Within MACE-MPA-0 (machine-learned potential), CaYSn2 in P4/mmm is found to have a volume per atom of 27.5 Å3/atom.
TaZr2W2Mo in Amm2 was studied in r²SCAN+SOC, where its volume per atom equals 18.0 Å3/atom.
orthorhombic BeSiN2 in Pna21 (-1.6% biaxial strain in the (001) plane) was studied in r2SCAN, where its volume per atom equals 8.1 Å3/atom. In the lab, unstrained BeSiN2 (Pna21) shows a volume of 8.36 Å³/atom (diffraction).
Within PBEsol, GaAl$_2$N$_2$As in P2$_1$ is found to have a direction-averaged n(0) of 2.838.